Computed values

compound  space group  functional  enthalpy of formation [eV/atom]  observed
Mg7NiO32Sc16  P-43m  r2SCAN0  -3.58  -
C2CoTa4  P-3m1  DFT-r2SCAN  -0.43  -
Au12Bi16La11Sn  P-4  HSEsol  -0.88  -
SrGa2O4  P21/c  DFT-r2SCAN  -2.46  -
Cu8Si  I4/mmm  DFT-r2SCAN  -0.03  -
Hg3BeSe4  P-43m  r2SCAN+rVV10  -0.37  -
CoErSi2  Cmcm  DFT-r2SCAN  -0.76  -
Cu2SrZn3  P6/mmm  DFT-r2SCAN  -0.18  -
CaGe2Ni  Cmcm  DFT-PBEsol  -0.60  -
AgSc2Zr  P4/mmm  DFT-r2SCAN  -0.12  -
TcBe4Cd3Sn8P16  I-4  DFT-r2SCAN  -0.17  -
Ni3Ru2  Cmcm  DFT-r2SCAN  0.13  -
Nb2S  P4/nmm  DFT-r2SCAN  -0.77  -
BiCu3Ni4O12  Im-3  DFT-r2SCAN  -0.94  -
Si3Ti2  Fmmm  DFT-PBEsol  -0.64  -
FeO4U  Pca21  r2SCAN+U  -2.62  FeO4U (Pbcn): formation enthalpy -1600 kJ/mol (powder, oxide melt solution calorimetry)
Pr3Sn  Pm-3m  DFT-r2SCAN  -0.51  -
La3GeTe2  Immm  r2SCAN+rVV10  -1.64  -
Bi12Ir4Sr  Im-3  r2SCAN+rVV10  -0.17  -
O15Sr5Ta4  P-3m1  DFT-r2SCAN  -3.31  -
Co3FeO8  Immm  DFT-r2SCAN  -1.18  -
CoGe2Sm  Cmcm  DFT-r2SCAN  -0.64  -
Mg26PbSe27  Fm-3m  B3LYP  -1.42  -
Sn4Ti7  P63/mmc  DFT-r2SCAN  -0.38  -
Bi2MnTe4  R-3m  vdW-DF-cx  -0.16  -
Ti3NbIn2  Cmmm  DFT-r2SCAN  -0.23  -
orthorhombic CaGeO3 perovskite  -  DFT-HSE06  -2.30  CaGeO3 (P-1): formation enthalpy -1280 kJ/mol (298 K, thermochemical tables)
PdS32Y16Zn7  P-43m  r2SCANh  -1.94  -
HgN4Ti6  Cmcm  r2SCAN+rVV10  -1.53  -
Al3Ti2Zn3  Pmmm  r2SCAN+rVV10  -0.40  -
HoRh3B2  P6/mmm  DFT-r2SCAN  -0.79  -
In3Pt2Sc3  P-62m  DFT-r2SCAN  -0.96  -